Simulation summary

MACE-MPA-0 (machine-learned potential) gives Fe3Mo3Sn2 [R-3m] a minimum optical phonon frequency ω_min at the Γ point (imaginary modes negative) of 76.15 cm^-1.

PET-OMat-S+D3(BJ) (machine-learned potential) gives GaN6Sc5 [P4/mmm] (in the Sc5InN6 lattice) a minimum optical phonon frequency ω_min at the Γ point (imaginary modes negative) of -88.46 cm^-1.

PET-MAD-S 1.6 (machine-learned potential) predicts that As5Ga4In2P [Pm] has a minimum optical phonon frequency ω_min at the Γ point (imaginary modes negative) of 46.64 cm^-1.

PET-MAD-S 1.6 (machine-learned potential) predicts that CdF4Sr [P4/nmm] has a minimum optical phonon frequency ω_min at the Γ point (imaginary modes negative) of 50.00 cm^-1.

DFT (PBEsol) gives AlO3Y [R-3c] (uniaxial strain ∥ [0001]: -3.6%) (remark: doubtful) a minimum optical phonon frequency ω_min at the Γ point (imaginary modes negative) of 88.56 cm^-1.

PBE+D3(BJ) gives Al2TeSe [R3m] a minimum optical phonon frequency ω_min at the Γ point (imaginary modes negative) of 54.23 cm^-1.

PBE+D3(BJ) predicts that GaS [P63mc] (+3.38% shear strain between [1-100] and [11-20]) has a minimum optical phonon frequency ω_min at the Γ point (imaginary modes negative) of 15.05 cm^-1, an average electronic part of the relative permittivity of 6.546 and an isotropically averaged refractive index n(λ → ∞) of 2.558. When GaS (P63/mmc) is measured, the electronic permittivity is 7.2 (in the basal plane, at 295 K, by far-infrared transmission, on a single crystal). When unstrained GaS (P63/mmc) is measured, the refractive index is 2.715 (at 633 nm).

DFT (PBE) predicts that LaN5Y4 [R-3m] (+2% (0001) biaxial strain, out-of-plane dimension fixed) has a minimum optical phonon frequency ω_min at the Γ point (imaginary modes negative) of -34.63 cm^-1.

DFT (PBEsol) predicts that In2GaAlSb4 [R3m] has a minimum optical phonon frequency ω_min at the Γ point (imaginary modes negative) of 27.49 cm^-1.

DFT (PBEsol) predicts that ClCu3S3Te [R3m] ((0001) in-plane biaxial strain of +3%) has a minimum optical phonon frequency ω_min at the Γ point (imaginary modes negative) of 61.50 cm^-1.

PET-OMat-S (machine-learned potential) predicts that NTi ((001) in-plane biaxial strain of -1.5%) has a minimum optical phonon frequency ω_min at the Γ point (imaginary modes negative) of 466.2 cm^-1.

DFT (PBEsol) gives ordered Cd0.5Zn0.5S [P3m1] (uniaxial strain ∥ [0001]: -2.4%) a minimum optical phonon frequency ω_min at the Γ point (imaginary modes negative) of 51.25 cm^-1 and an average electronic part of the relative permittivity of 6.153.

PET-OMat-S (machine-learned potential) predicts that Fe2PdPt [Pmm2] has a minimum optical phonon frequency ω_min at the Γ point (imaginary modes negative) of 63.25 cm^-1.

DFT-LDA gives Cd4KP3 [R-3m] a minimum optical phonon frequency ω_min at the Γ point (imaginary modes negative) of 44.46 cm^-1.

PET-OMat-S (machine-learned potential) gives Al3Ru2Ti [Pmmm] a minimum optical phonon frequency ω_min at the Γ point (imaginary modes negative) of -113.2 cm^-1.

rev-vdW-DF2 predicts that N2SnZn [R3m] has a minimum optical phonon frequency ω_min at the Γ point (imaginary modes negative) of 86.79 cm^-1.

DFT-LDA gives a nanosheet of GeS2Sb2Te2 a minimum optical phonon frequency ω_min at the Γ point (imaginary modes negative) of 43.66 cm^-1.

DFT (PBEsol) gives AsMg3P [Pmm2] (+3% (010) biaxial strain, out-of-plane dimension fixed) a minimum optical phonon frequency ω_min at the Γ point (imaginary modes negative) of 98.89 cm^-1.

DFT (PBEsol) predicts that Al3Sb [I4/mmm] (remark: doubtful: differences from other cells or methods may come from unequal k-meshes, smearings or other settings) has a minimum optical phonon frequency ω_min at the Γ point (imaginary modes negative) of -25.75 cm^-1.

SevenNet-0 (machine-learned potential) gives N2ScY [P4/mmm] (uniaxial strain ∥ [110]: +1%) a minimum optical phonon frequency ω_min at the Γ point (imaginary modes negative) of 147.2 cm^-1.

DFT (PBE) gives a nanosheet of InScTe3 a minimum optical phonon frequency ω_min at the Γ point (imaginary modes negative) of 19.31 cm^-1.

DFT (PBE) predicts that NbV [Cmmm] ([100]–[001] shear strain: +1.5%) has a minimum optical phonon frequency ω_min at the Γ point (imaginary modes negative) of 141.5 cm^-1.

PET-OMAD-S (machine-learned potential) gives Ga2AlSbAs2 [P3m1] a minimum optical phonon frequency ω_min at the Γ point (imaginary modes negative) of 47.65 cm^-1.

rVV10 gives C2GePb [P-6m2] a minimum optical phonon frequency ω_min at the Γ point (imaginary modes negative) of -264.4 cm^-1.

MACE-MPA-0 (machine-learned potential) gives AgLi3 [Fm-3m] (+2.4% (001) biaxial strain, out-of-plane dimension fixed) a minimum optical phonon frequency ω_min at the Γ point (imaginary modes negative) of 136.6 cm^-1.

BLYP predicts that Sn4Te5Zn [I4/mmm] has a minimum optical phonon frequency ω_min at the Γ point (imaginary modes negative) of -94.28 cm^-1.

DFT (PBE) predicts that CoIrSi2 [P21] has a minimum optical phonon frequency ω_min at the Γ point (imaginary modes negative) of 104.0 cm^-1.

PW91 predicts that a sheet of In2TeSe has a minimum optical phonon frequency ω_min at the Γ point (imaginary modes negative) of 37.15 cm^-1.

PET-MAD-S 1.6+D3(BJ) (machine-learned potential) predicts that tetradymite-type Sb2SeTe2 [R-3m] (+1.2% uniaxial strain along [0001]) has a minimum optical phonon frequency ω_min at the Γ point (imaginary modes negative) of 43.71 cm^-1.

PBE+D3 predicts that ordered CdSe0.5Te0.5 [P3m1] has a minimum optical phonon frequency ω_min at the Γ point (imaginary modes negative) of 29.04 cm^-1.

DFT-LDA gives ordered Mg0.5Zn0.5O [P4/mmm] (uniaxial strain ∥ [100]: -1%) a minimum optical phonon frequency ω_min at the Γ point (imaginary modes negative) of 192.0 cm^-1 and an average electronic part of the relative permittivity of 4.133.

DFT (PBEsol) gives MgNi2O3 [P-3m1] ((0001) in-plane biaxial strain of -2%) a minimum optical phonon frequency ω_min at the Γ point (imaginary modes negative) of 165.4 cm^-1.